Simulation summary

With LDA, we obtain for sodium hexafluorophosphate (R-3) (remark: without LO-TO splitting) a highest zone-center phonon of 832 cm⁻¹.

With EAM (force field), we obtain for Co4Al3Fe (P4/mmm) (remark: without LO-TO splitting) a highest zone-center phonon of 360 cm⁻¹.

With PBEsol, we obtain for ilmenite-type ZnSnO3 (R-3) (+2% biaxial strain in the (0001) plane) (remark: without LO-TO splitting) a highest zone-center phonon of 583 cm⁻¹.

With PBEsol, we obtain for ordered HfSn0.5Ge0.5O4 (Cmmm) (-0.5% equibiaxial strain in (001)) (remark: without LO-TO splitting) a highest zone-center phonon of 791 cm⁻¹.

With GFN1-xTB (tight binding), we obtain for 2H-germanium (-2.4% equibiaxial strain in (0001)) (remark: without LO-TO splitting) a highest zone-center phonon of 250 cm⁻¹. As measured, unstrained Ge (4-layer polytype, P63/mmc) has a highest zone-centre phonon of 299 cm⁻¹ (powder, Raman).

Calculations on GaAlAsSb (R3m) with PET-OMAD-S (machine-learned potential) (remark: without LO-TO splitting) yield a highest zone-center phonon of 350 cm⁻¹.

With PBEsol, we obtain for YPaO4 (I41/amd) (+4.5% equibiaxial strain in (001)) (remark: without LO-TO splitting) a highest zone-center phonon of 626 cm⁻¹.

With SevenNet-0 (machine-learned potential), we obtain for B2 CoFe (Pm-3m) (at 3 GPa) (remark: without LO-TO splitting) a highest zone-center phonon of 252 cm⁻¹.

With MACE-MPA-0 (machine-learned potential), we obtain for Si3Sb4 (Fd-3m) (remark: without LO-TO splitting) a highest zone-center phonon of 286 cm⁻¹.

Calculations on low cristobalite (silicon(IV) oxide) (-2% [001] uniaxial strain) with non-SCC DFTB (tight binding) (remark: without LO-TO splitting) yield a highest zone-center phonon of 1171 cm⁻¹. Experiment gives unstrained SiO2 (P41212) a highest zone-centre phonon of 1196 cm⁻¹ (powder, infrared spectroscopy).

Calculations on CaPt2Cd (Fm-3m) with AM05 (remark: without LO-TO splitting) yield a highest zone-center phonon of 236 cm⁻¹.

Calculations on Al3P2As (P3m1) with PBE+D3(BJ) (remark: without LO-TO splitting) yield a highest zone-center phonon of 443 cm⁻¹.